According to HISS, Ag1 Ni4 W1 (F4̄3m) has a calculated bandgap of 0.00 eV.
According to HSE06 hybrid DFT, Cl2 F4 K2 Ti1 (C2/m) has a calculated bandgap of 4.93 eV.
According to r2SCAN meta-GGA, NiAs-type NiSb has a calculated bandgap of 0.00 eV.
According to HSE06 hybrid DFT, Cd2 Ir3 Zr2 (R3̄m) has an elastic constant C33 of 220.5 GPa, an elastic constant C44 of 30.16 GPa, a Hill-averaged Poisson ratio of 0.355, a polycrystalline longitudinal elastic wave velocity vl of 4.109 km/s, a polycrystalline shear wave velocity of 1.951 km/s and a Debye temperature ΘD from the average sound velocity of 245.8 K.
According to GGA-PBEsol, L10 NiFe (biaxial ε∥ = +1.5%, (110) plane) (remark: doubtful) has a mean carrier speed at the Fermi energy of 4.484 10⁵ m/s.
According to GGA-PBEsol, Al6P3As2Sb (P3m1) has a Hill-averaged shear modulus GH of 38.50 GPa, a Young's modulus (Voigt–Reuss–Hill average) of 98.49 GPa, an elastic constant C11 of 131.2 GPa, an elastic constant C12 of 51.03 GPa and an elastic constant C13 of 38.12 GPa.
According to GGA-PBEsol, N2 Nb1 Zr1 (P6̄) has a DOS within ~0.4 eV of EF of 0.424 states/eV per atom, a Hill-averaged shear modulus GH of 136.1 GPa, a Young's modulus (Voigt–Reuss–Hill average) of 348.0 GPa, an elastic constant C11 of 429.3 GPa, an elastic constant C12 of 191.0 GPa and an elastic constant C13 of 150.8 GPa.
According to HSE06 hybrid DFT, B5 In2 N6 P1 (R3m) has a calculated bandgap of 0.00 eV.
At the PBEsol+SOC level, tetragonal Mn₃Ga shows a DOS within ~0.2 eV of EF of 0.768 states/eV per atom, a largest atomic spin magnetic moment of 3.008 μ_B and a largest absolute orbital contribution to an atom's magnetic moment of 0.019 μ_B. When it is measured, the ordered moment is 2 μB (powder, for Mn, neutron diffraction).
At the GGA-PBEsol level, CrB-type YGe (Cmcm) (biaxial ε∥ = -1.6%, (001) plane) shows a DOS within ~0.2 eV of EF of 0.518 states/eV per atom, a mean carrier speed at the Fermi energy of 4.451 10⁵ m/s, an E(ε) − E(0) of 6.725 meV/atom and a mean in-plane stress (negative in compression) of -3.133 GPa.
At the r2SCAN meta-GGA level, Pb4 S3 Se2 Zn1 (I4mm) shows a formation energy from the elements of -0.62 eV per atom.
At the GGA-PBEsol level, anatase TiO₂ (biaxial ε∥ = -1.6%, (001) plane) shows a mean atomic volume of 11.3 Å³ per atom. As measured, unstrained TiO2 (I41/amd) has a volume of 11.35 Å³/atom (298 K, diffraction).
At the MS-PBEl level, Sc2ZrInO (P4/mmm) shows a DOS within ~0.4 eV of EF of 0.718 states/eV per atom.
According to GGA-PBEsol, Ga1 Ge1 Ni1 (P4/nmm) has a ρλ figure of merit for basal-plane transport of 10.62 10⁻¹⁶ Ω m², a ρλ figure of merit for c-axis transport of 12.39 10⁻¹⁶ Ω m², a Hill-averaged Poisson ratio of 0.290, a polycrystalline longitudinal elastic wave velocity vl of 4.954 km/s, a polycrystalline shear wave velocity of 2.692 km/s and a Debye temperature ΘD from the average sound velocity of 368.0 K.
At the r2SCAN meta-GGA level, Al1 Cu2 Ir1 (F4̄3m) shows a softest optical mode frequency at q = 0 (negative if unstable) of 147.2 cm^-1.
At the r2SCAN meta-GGA level, Pt (P6₃/mmc) (remark: without LO-TO splitting) shows a maximum zone-center phonon frequency (no LO-TO splitting) of 183 cm^-1.